Calculations on ordered Ti0.4Zr0.6N (R-3m) with PBE yield a formation energy from the elements of -1.68 eV atom⁻¹.
Calculations on LaCuPb (P63/mmc) with PET-OMat-S (machine-learned potential) yield a V/N of 25.8 Å³ per atom.
In the lab, TiCaO3 (orthorhombic perovskite, Pnma) shows a smallest direct gap of 3.5 eV (Gamma-Gamma, approximate). Calculations on TiCaO3 (P4mm) with GW (G₀W₀@PBE) yield a calculated minimum direct band gap of 4.903 eV.
Experimentally, RbCl (Fm-3m) has a highest zone-centre phonon of 118 cm⁻¹ (film, far-infrared transmission). With PBEsol, we obtain for RbCl (Pm-3m) ((110) plane strained biaxially by -2.4%) (remark: without LO-TO splitting) an ω_max(Γ) of 127 1/cm.
Calculations on Ba3HfNb2O9 (P4/mmm) with MACE-MPA-0 (machine-learned potential) yield a VRH shear modulus G of 78.26 GPa, a modulus of elasticity (Hill average) of 201.2 GPa, a VRH Poisson's ratio of 0.286, a longitudinal sound speed in the polycrystalline material of 6.097 km s⁻¹, a transverse sound velocity v_t of the polycrystalline aggregate of 3.340 km s⁻¹ and a Debye characteristic temperature from elastic data of 454.4 K.
With PBEsol, we obtain for CuScK2I6 (Fm-3m) (at the lattice parameters of K2YCuI6) an avg. NN distance r_NN of 3.111 Å and an average Sc-site bond length (6 nearest neighbors) of 2.904 Å.
With SevenNet-l3i5 (machine-learned potential), we obtain for AlTh2 (I4/mcm) a lowest zone-centre optic mode frequency (negative when imaginary) of 46.30 1/cm.
Calculations on Li8PbO6 (R-3) (+6.75% shear strain between [1-100] and [0001]) with PBEsol (remark: doubtful) yield a hole effective mass (harmonic mean over directions) of 2.057 m₀.
With rigid-ion Morse (force field), we obtain for SnZr2Sr3O9 (P4/mmm) (remark: without LO-TO splitting) an ω_max(Γ) of 901 1/cm.
Calculations on SnIn4Ag3 (Pm) (ε_[001] = -1%, uniaxial) with LDA yield an average DOS within approximately ±0.2 eV of the Fermi level of 0.364 states/eV per atom and an axial stress under uniaxial loading (tensile positive) of -0.383 GPa.
Calculations on Cu5Pt (C2/m) with PBE yield a density of 11.19 g/cm3, an avg. NN distance r_NN of 2.599 Å, a unit cell dimension a of 4.529 Å, a b-axis lattice constant of 7.875 Å, a unit cell dimension c of 4.510 Å and an angle β between the conventional lattice vectors a and c of 108.9 degrees.
With CHGNet 0.3.0 (machine-learned potential), we obtain for Fe2PBi (P-6m2) a V/N of 16.2 Å³ per atom.
With HSE06, we obtain for a 2D slab of SnO an E_vac − E_CBM of 2.65 eV.
When In0.5Ga1.5O3 (alloy, monoclinic beta-Ga2O3 type (dominant), C2/m) is measured, the band gap is 4.55 eV (film). With HSE06@PBE, we obtain for ordered In0.5Ga1.5O3 (R3) (ε_[0001] = +1.2%, uniaxial) a calculated E_gap of 3.38 eV.
With PBE+U, we obtain for Na6MnV2F18 (P1) a net magnetic moment μ of 0.18 μB/atom.
Calculations on BiK6As (P4/mmm) with PBE yield a K_0 of 13 GPa.